DFT results

We ran vdW-DF-cx on tetragonal CHN (at 2 gigapascals) (remark: without LO-TO splitting) and found that its highest-frequency Γ mode without LO–TO splitting is 2836 cm⁻¹. We ran MACE-MPA-0 (machine-learned potential) on TiNiCu₂ (F4̄3m) (remark: without LO-TO splitting) and found that its highest-frequency Γ mode without LO–TO splitting is 239 cm⁻¹. We ran PET-OMat-S (machine-learned potential) on Mn₃Fe₃Co₂Pt₂ (P4mm) (remark: without LO-TO splitting) and found that its highest-frequency Γ mode without LO–TO splitting is 273 cm⁻¹. We ran PET-OMat-S (machine-learned potential) on Sr2AuGa (R3m) (remark: without LO-TO splitting) and found that its highest-frequency Γ mode without LO–TO splitting is 162 cm⁻¹. We ran DFT (PBEsol) on Mg₂SnS₄ (P3̄m1) (remark: without LO-TO splitting) and found that its highest-frequency Γ mode without LO–TO splitting is 401 cm⁻¹. When Mg2SnS4 (Pnma) is measured, the highest zone-centre phonon is 400 cm⁻¹ (Raman). We ran SevenNet-l3i5 (machine-learned potential) on PbCa3O4 (Pm-3m) (remark: without LO-TO splitting) and found that its highest-frequency Γ mode without LO–TO splitting is 306 cm⁻¹. We ran rVV10 on C3F6 (P-1) (remark: without LO-TO splitting) and found that its highest-frequency Γ mode without LO–TO splitting is 1740 cm⁻¹. When SrRhCl₆ (R3̄m) is calculated with DFT (PBEsol) (remark: without LO-TO splitting), the highest-frequency Γ mode without LO–TO splitting is 339 cm⁻¹.